First-principles data

Q: What does PBEsol give for B2 CsI?
A: The V/N is 45.8 A^3/atom.
In experiments on it, the volume is 47.62 Å³/atom (diffraction).